DFT (PBEsol) predicts that TlK2RbBr4 (P2/m, No. 10) (on the lattice of RbK2TlCl4) has a calculated minimum direct energy gap of 3.585 eV.

PET-OMat-S (machine-learned potential) predicts that ZnTaN$_2$ (P4/mmm, tetragonal) has a bulk elastic modulus of 273 GPa.

vdW-DF-cx gives LaSc$_2$In$_2$Ga (I4/mmm, tetragonal) (remark: doubtful: it includes the strain energy of another functional's geometry) an E$_{mix}$ (ref. LaSc$_2$In$_3$ and LaSc$_2$Ga$_3$, both P4/mmm) of 22.95 meV/atom.

r2SCAN meta-GGA gives Cs$_2$ZrBr$_5$Cl (Cm, monoclinic) an average nearest-neighbor distance for chlorine atoms of 2.460 angstrom and an average nearest-neighbor distance for bromine atoms of 2.642 angstrom.

r2SCAN+SOC predicts that Na$_4$Ba$_3$SrAs$_4$ (P$\bar{4}$3m, cubic) has a volume of 34 A^3/atom.

DFT (PBEsol) gives Ba2Bi2O2Se3 (C2/m) a calculated band gap of 1.3 eV.

DFT (PBEsol) predicts that PtSe (R3m, rhombohedral) (+3% biaxial strain in the (0001) plane, other dimensions held) has an electronic density of states near the Fermi level (within about 0.2 eV) of 0.504 states/eV per atom, a strain-induced change in total energy of 29.04 meV/atom and a mean biaxial stress (tension positive) of 7.531 GPa.

HSEsol gives TaNb$_2$Si$_2$C$_5$ (P3m1, trigonal) (remark: without LO-TO splitting) a maximum zone-center phonon frequency (no LO-TO splitting) of 828 cm⁻¹.

DFT (PBEsol) predicts that IrPtAl4 (C2/m) has a bulk elastic modulus of 175 GPa.

HISS predicts that Sn$_3$TeSe$_8$ (R$\bar{3}$m, rhombohedral) has a calculated minimum direct energy gap of 1.420 eV.

HSE06 hybrid DFT gives Mg$_2$BeSe$_3$ (Cc, monoclinic) a calculated minimum direct energy gap of 3.800 eV.

PET-MAD-S 1.6 (machine-learned potential) gives TaMo$_2$VSi$_4$ (Pmm2, orthorhombic) (remark: doubtful: it relaxed to a cell whose proportions differ from the given one's by over 8%) a Hill shear modulus of 72.16 GPa, a VRH Young's modulus of 191.5 GPa, a Hill-averaged Poisson ratio of 0.327, a longitudinal acoustic velocity (polycrystalline average) of 6.025 km s⁻¹, a polycrystalline shear wave velocity of 3.055 km s⁻¹ and an elastic Debye temperature θ$_D$ of 419.1 K.

DFT (PBEsol) predicts that V5Pd (P4/mmm) (remark: without LO-TO splitting) has a maximum zone-center phonon frequency (no LO-TO splitting) of 301 cm⁻¹.

MVS gives rhombohedral BiInK2I6 (R3, #146) an electron band mass of 0.40 m₀.

DFT (PBEsol) predicts that Cs$_3$RbBr$_3$I (Amm2, orthorhombic) has a polycrystalline shear wave velocity of 1.216 km s⁻¹ and an elastic Debye temperature θ$_D$ of 112.0 K.

r2SCAN meta-GGA predicts that Sr$_2$ScPO$_6$ (Fm$\bar{3}$m, cubic) (remark: doubtful) has a harmonic average of the effective mass of holes over crystal directions of 1.212 m₀.

PET-MAD-S 1.6 (machine-learned potential) predicts that PbCd$_4$SeTe$_4$ (I4/mmm, tetragonal) has a Hill shear modulus of 24.05 GPa, a VRH Young's modulus of 61.93 GPa, a c$_{11}$ of 83.57 GPa, a c$_{12}$ of 37.92 GPa, a c$_{13}$ of 29.86 GPa and a c$_{33}$ of 76.69 GPa.

GFN1-xTB (tight binding) gives Al$_4$NPAs$_2$ (I$\bar{4}$, tetragonal) (remark: without LO-TO splitting) a maximum zone-center phonon frequency (no LO-TO splitting) of 458 cm⁻¹.

PET-OMat-S+D3(BJ) (machine-learned potential) predicts that LuCuSSe (P3m1, trigonal) has a ΔE$_f$ of -1.3 eV atom⁻¹.

HISS predicts that Ca2AuSn (P4/mmm) has a calculated band gap of 0.0 eV.

AM05 predicts that zinc blende AlP (F$\bar{4}$3m, cubic) has a calculated minimum direct energy gap of 3.219 eV. As measured, AlP (F-43m) has a smallest direct gap of 3.62 eV (experimental value from Madelung's handbook).

HSE06 hybrid DFT predicts that Zn5Se3Te2 (R3m) has a volume of 25 A^3/atom.

DFT-LDA predicts that Pb$_2$C (I$\bar{4}$m2, tetragonal) has a volume of 23 A^3/atom.

r2SCAN+rVV10 predicts that HfTe$_2$ (P6$_3$mc, hexagonal) has a lattice parameter a of 3.971 angstrom, a c-axis lattice parameter of 13.76 angstrom, a mass per unit volume of 7.664 g/cc, a mean nearest-neighbour distance of 2.882 angstrom, a shortest Hf–neighbor distance in the first coordination shell of 2.880 angstrom and a largest Hf–ligand distance in the first coordination shell of 2.886 angstrom.